## ordered CdSe0.2Te0.8 [I4/mmm]
DFT (PBEsol) results
volume: 26.1 Å³/atom

## ordered Ta0.25Nb0.75N [C2]
DFT (PBEsol) results
remark: doubtful: the k-points may have missed a band edge, or a crossing of bands
mean electron mass: 0.48 m_e

## AlMnLa2O6 [P4/mmm], at 16 GPa
DFT (PBE) results
remark: doubtful
spin polarisation near the Fermi level: -54.77 %

## ilmenite silver bismuthate
r2SCAN meta-GGA results
remark: doubtful
density of states within about 0.2 eV of the Fermi level: 0.192 states/eV per atom

## ZnPbSSe [P3m1], on the lattice of CdZnSSe
PET-OMat-S (machine-learned potential) results
remark: without LO-TO splitting
top optical phonon: 350 cm-1

## RbTe2O6 [Fd-3m]
r2SCAN meta-GGA results
volume: 15.6 Å³/atom

## ordered W0.5Mo0.5Te2 [P-3m1]
rev-vdW-DF2 results
calculated band gap: 0.72 eV

## TiSi2C3 [I-4m2], +1% biaxial strain in the (001) plane
DFT (PBE) results
remark: doubtful
static permittivity: 16.3

## GeSb2Te4 (GST124) [R-3m], -0.5% biaxial strain in the (0001) plane
MACE-MPA-0 (machine-learned potential) results
energy relative to the unstrained cell: 0.197 meV/atom
mean in-plane stress, positive in tension: -0.209 GPa

## Ti2ZrBa3O9 [Pmm2], +1.12% shear strain between [010] and [100]
PET-OMat-S (machine-learned potential) results
remark: doubtful: the cell may not be fully relaxed
energy relative to the unstrained cell: 0.558 meV/atom
shear stress: 1.135 GPa

## ordered AgGaSe0.5S1.5 [P1], P1 order with 50% unlike pairs
MACE-MPA-0 (machine-learned potential) results
energy relative to the C2 order: 143.3 meV/atom

## Ni3PtGeSi3 [Pm], -1% biaxial strain in the (010) plane
DFT (PBE) results
volume: 13.3 Å³/atom

## Ga2Ni9Nb [P4/mmm]
DFT (PBEsol) results
density: 9.345 g/cm³
mean distance to the nearest neighbour: 2.494 Å
lattice constant a: 3.576 Å
lattice constant c: 10.57 Å
mean distance from the Ga site to its 12 nearest neighbours: 2.507 Å

## Ni2Co2RuSi10 [R-3m]
SevenNet-l3i5 (machine-learned potential) results
energy of formation: -0.43 eV/atom

## glaserite-type K1.5Na0.5CrO4, -3% uniaxial strain along [0001]
HSE06 hybrid DFT results
calculated smallest direct gap: 4.299 eV

## Pb2Se2VO8Cl [P21]
DFT-LDA results
volume: 14.8 Å³/atom
experiment: volume 15.75 Å³/atom (293 K, diffraction)

## Ga3In2N2As3 [Imm2], -0.5% uniaxial strain along [100]
r2SCAN+D3(BJ) results
energy relative to the unstrained cell: 0.220 meV/atom
uniaxial stress, positive in tension: -0.646 GPa

## ZrN2 [Fm-3m], at 6 GPa
PW91 results
density of states within about 0.2 eV of the Fermi level: 0.913 states/eV per atom
mean Fermi velocity: 4.640 10⁵ m/s

## ordered CsPbCl1.5Br1.5 [P-4m2], at 4 GPa
PBE+D3 results
mean electron mass: 0.26 m_e

## ordered SnS1.75Se0.25 [P3m1], +4.5% uniaxial strain along [0001]
PBEsol+D3(BJ) results
calculated smallest direct gap: 1.072 eV

## AgSi2 [I4/mcm], on the lattice of CuSi2
DFT (PBE) results
density of states within about 0.2 eV of the Fermi level: 0.420 states/eV per atom

## rutile SnO2 [P42/mnm], -0.75% uniaxial strain along [100]
PW91 results
volume: 12.6 Å³/atom
experiment: unstrained SnO2 (P42/mnm): volume 11.91 Å³/atom (diffraction)

## Ca3Ag3P2Sb [P-6], on the lattice of Ca3Ag3P2As
PET-OMat-S (machine-learned potential) results
remark: without LO-TO splitting
top optical phonon: 250 cm-1

## c-hafnia
HSE06 hybrid DFT results
calculated smallest direct gap: 5.503 eV
experiment: HfO2 (phase not stated): smallest direct gap 5.9 eV

## Mn4WVTi2 [R-3m]
PET-OMat-S (machine-learned potential) results
elastic constant C44: 119.5 GPa
Poisson's ratio (Hill average): 0.303
longitudinal speed of sound in a polycrystal: 6.141 km/s
transverse speed of sound in a polycrystal: 3.264 km/s
elastic Debye temperature: 463.1 K

## LiFePO4 (LFP) [Pnma]
LAK results
largest spin moment on one atom: 3.677 μB
experiment: ordered moment 4.09 μB (olivine, orthorhombic, for Fe, quoted from earlier work)

## PtNiTe2 [P-3m1]
PET-OMat-S (machine-learned potential) results
remark: without LO-TO splitting
top optical phonon: 186 cm-1

## MgZn2-type Ni3W2Si
r2SCAN+rVV10 results
density of states within about 0.4 eV of the Fermi level: 0.842 states/eV per atom

## zircon-type lutetium orthovanadate
PBE0 results
calculated band gap: 5.21 eV
experiment: band gap 3.79 eV (normal-incidence reflectance maximum)

## AlIn2P3 [P3m1], +0.8% uniaxial strain along [0001]
DFT (PBE) results
volume: 24.5 Å³/atom

## Pb3MgS2Se2 [Cm]
PET-OMAD-S (machine-learned potential) results
remark: without LO-TO splitting
top optical phonon: 212 cm-1

## ReSn3S8 [P-6m2], on the lattice of Mo3ReS8
WC results
net moment: 0.00 μB/atom